Computed values

compound & symmetry & case & experimental value & theory & remark & result \\
\hline
InBCO & - & 2D sheet & - & PW91 & without LO-TO splitting & top optical phonon 808 cm⁻¹ \\
Pd2AuAg & Fm-3m & - & - & vdW-DF-cx & - & volume 15.9 Å³ per atom \\
NiO & R-3m & -1.5% uniaxial strain along [11-20] & unstrained NiO (R-3m): band gap = 3.5 eV (4 K, optical reflectivity) & DFT (LDA) & - & theoretical band gap 0.41 eV \\
InGaSTe & Pm & +2.4% biaxial strain in the (001) plane, other dimensions held & - & MACE-MPA-0 (machine-learned potential) & - & energy relative to the unstrained cell 4.103 meV/atom; mean in-plane stress, positive in tension 0.957 GPa \\
Cs$_2$FeO$_2$ & Ibam & - & - & PBE+U & - & volume 24.6 Å³ per atom \\
rhombohedral gallium fluoride & - & - & - & optB88-vdW & - & elastic Debye temperature 471.6 K \\
Mg$_2$GeZn$_2$O$_5$ & R3m & - & - & PW91 & - & volume 13.2 Å³ per atom \\
SrMgHfZrO6 & Pmm2 & at 2 GPa & - & DFT-PBEsol & - & lattice constant a 5.753 Å; lattice constant b 5.758 Å; lattice constant c 4.167 Å; density 5.746 g/cm³; mean distance to the nearest neighbour 2.077 Å; shortest distance from Mg to its first shell of neighbours 2.076 Å \\